First-principles data

| Formula | Symmetry | Theory | Remark | ε_s | experimental value |
|---|---|---|---|---|---|
| calcite-type MgCO3 | - | PBE0 | - | 6.7 | static permittivity = 8.1 (291 K, at 200 kHz) |
| CdCl2-type NiI2 | - | DFT (PBEsol) | - | 20.3 | static permittivity = 6.2 (along c, infrared reflectivity) |
| K2Mo3O10 | C2/c | revPBE+D3 | - | 8.8 | static permittivity = 5.6 (ceramic, microwave frequency, sintered at 520 °C) |
| SrGa2S4 | Fddd | B3LYP | - | 9.2 | static permittivity = 14 (orthorhombic) |
| barite (BaSO4) | - | r2SCAN+rVV10 | - | 9.9 | static permittivity = 7.65 (barite, single crystal, principal axis 1) |
| NdAlO3 | R-3c | BLYP | - | 30.4 | static permittivity = 22.5 |
| rock-salt BaS | Fm-3m | RPBE | - | 16.7 | static permittivity = 11.3 |
| zinc-blende GaP | F-43m | DFT (PBE) | - | 12.9 | static permittivity = 11.1 (zincblende, 300 K) |
| NiO | Fm-3m | r2SCAN+D4, with HSE06's ε∞ | - | 12.2 | static permittivity = 12 (static limit from optical data, optical measurements) |
| perovskite PrScO3 | - | r2SCAN meta-GGA | - | 23.9 | PrScO3 (Pnma): static permittivity = 29 (film, along b, microwave microscopy) |
| scheelite-type BaMoO4 | - | r2SCAN+D3 | - | 9.3 | static permittivity = 8.6 (polycrystal, microwave dielectric measurement) |
| scheelite CaWO4 | - | HSE06 hybrid DFT | - | 10.4 | static permittivity = 10 (ceramic, microwave frequency) |
| chalcostibite CuSbS2 | - | r2SCAN+rVV10 | with the DFT code's ε∞ | 23.0 | static permittivity = 100 (295 K, at 10 GHz, along chain axis) |
| 2H-MoSe2 | P63/mmc | revPBE | it relaxed far from the starting structure | 8.8 | static permittivity = 17.8 (2H, in the basal plane, infrared reflectivity) |
| BaMgF4 | Cmc21 | PBE+D3 | - | 11.8 | BaMgF4 (Cmc21): static permittivity = 10 (film) |
| rock salt SrS | - | revPBE+D3 | - | 10.9 | static permittivity = 9.4 |